First-principles data

BeLi6O4 (201) in P42/nmc
functional: r2SCAN meta-GGA
IP: 4.15 eV

V2Ti3O11 in C2/c, gap: G0W0, wavelength: 248, period: 100, width: 30, height: 150
functional: Meep, on r2SCAN+U with the gap of G0W0@r2SCAN
wire-grid extinction ratio (ER) at λ = 248 nm: 47.8 dB
248 nm transmittance as a wire-grid polarizer: 41 %

Sn17Ge6 in I-43m, temperature: 300, bands: hse06, carriers: holes, doping: 19
functional: phonons at Γ and the response to a field (r2SCAN)
ε_static as supplied to AMSET: 16.6
polar phonon effective energy ħω_eff: 18 meV

rock salt GeSe
functional: r2SCAN meta-GGA
V/N: 22.2 Å3/atom
experiment: GeSe (Pnma): volume = 22.91 Å³/atom (diffraction)

BePt4S5 in P42/m, (111) surface
functional: r2SCAN meta-GGA
surface energy σ: 0.93 J m⁻²

Ge2SbAsSe2 in P3m1
functional: r2SCAN+rVV10
E_f: -0.14 eV/atom

PbBaSe2 in I41/amd, carriers: both
functional: HSE06 hybrid DFT
HSE06 conduction-band effective mass in the light-mass direction: 0.22 mₑ
effective mass m* of electrons along the axis of largest mass from the HSE06 hybrid functional: 3.77 mₑ
electron density-of-states effective mass (HSE06): 1.41 mₑ
assured DOS mass md* for electrons from HSE06: 1.41 mₑ
HSE06 conduction-band complexity factor: 9.3
assured Nv*K* for electrons (HSE06): 9.3

ScWN3 in R-3, wavelength: 355, thickness: 2000, diameter: 80, bias: 5, gap: HSE06, bands: semilocal
functional: a photodiode's simulation (drift-diffusion, with HSE06's gap and AMSET on r2SCAN's bands)
bandwidth (BW) as a photodiode: 1.89 GHz
quantum efficiency η at λ = 355 nm: 100 %
bandwidth-efficiency product (BEP): 1.89 GHz
saturation current density J_sat: 672.3 A/cm²

ThPbTe3 in Fddd, temperature: 300
functional: Boltzmann equation in r2SCAN
κl,avg (300 K, phonon BTE, r2SCAN): 0.63 W/(m·K)
minimum over directions of the lattice thermal conductivity κl at room temperature from r2SCAN Boltzmann transport: 0.47 W/(m·K)
max-to-min anisotropy ratio of the phonon thermal conductivity at room temperature from r²SCAN BTE calculations: 1.65
average relative linewidth ⟨Γ/ω⟩ at room temperature from the r2SCAN phonon Boltzmann equation: 3.28 %
ratio of coherence conductivity κc to total lattice thermal conductivity κL at room temperature (BTE with the r2SCAN functional): 15.70 %

LiInGeO4 in Pnma
functional: HSE06 hybrid DFT
computed smallest valence-to-conduction band separation at the same k-point: 4.29 eV
computed Eg^SOC: 4.29 eV
density ρ: 5.24 g cm⁻³
decomposition energy (negative if stable): -7 meV atom⁻¹

FeCoLi2O4 in P2/m
functional: r2SCAN+U
magnetic polarization J: 0.00 T
energy gain of the FM state over the most stable alternative spin configuration: -4 meV per magnetic atom

Mo5N4 in R-3m
functional: r2SCAN meta-GGA
computed energy gap: 0.00 eV

PaTcGe in Pnma
functional: r2SCAN meta-GGA
decomposition energy (negative if stable): 34 meV atom⁻¹
total DOS at the Fermi energy: 0.70 per eV per atom

TiZr3O8 in P21
functional: r2SCAN+rVV10
V/N: 11.2 Å3/atom

MgSi2O5 in Cmme
functional: r2SCAN meta-GGA
V/N: 14.6 Å3/atom

V2Ga2PtTe7 in R3m
functional: r2SCAN+D4
E_f: -0.48 eV/atom